Cs2TeCl4Br2 (space group No. 139), V_Cl (q = 0), 36-atom supercell
functional: DD-PBE0
calculated max. energy gap near E_F: 2.796 eV
calculated HOMO-LUMO gap: 2.796 eV
cell spin magnetic moment: 1 μB
largest local spin magnetic moment μ_spin: 0.502 μB

Cd4S3Te (space group No. 115), V_S (q = 0) (site 1 of 2), 32-atom supercell
functional: HSE
calculated max. energy gap near E_F: 1.522 eV
calculated HOMO-LUMO gap: 1.522 eV

Li2ZnGeS4 (space group No. 7), Ga_Ge, 1 in every 4 substituted
functional: LDA
calculated max. energy gap near E_F: 2.597 eV
calculated HOMO-LUMO gap: 0.000 eV
measured: undoped Li2ZnGeS4 (β, monoclinic, Pc): band gap = 3.49 eV

intermetallic CsNa2Bi (space group No. 166), H_i (q = 0), 32-atom supercell
functional: HSE
calculated max. energy gap near E_F: 0.542 eV
calculated HOMO-LUMO gap: 0.000 eV

barium zirconium nitride BaZrN2 (space group No. 122)
functional: mBEEF
calculated max. energy gap near E_F: 2.815 eV
calculated HOMO-LUMO gap: 2.815 eV
measured: BaZrN2 (P4/nmm): band gap = 1.97 eV (polycrystal, optical absorption edge)

InAl2B3N6 (space group Cm), neutral N vacancy (site 1 of 6), 36-atom cell
functional: HSE12s
calculated max. energy gap near E_F: 0.997 eV
calculated HOMO-LUMO gap: 0.997 eV
cell spin magnetic moment: 1 μB
largest local spin magnetic moment μ_spin: 0.178 μB

scheelite-type SrMoO4, Rh_Mo, dopant: Rh, 12.5%
functional: HSE
calculated max. energy gap near E_F: 1.720 eV
calculated HOMO-LUMO gap: 1.720 eV
cell spin magnetic moment: 1 μB
largest local spin magnetic moment μ_spin: 0.400 μB

Ge11Si (space group P1)
functional: r²SCAN
calculated max. energy gap near E_F: 0.467 eV
calculated HOMO-LUMO gap: 0.467 eV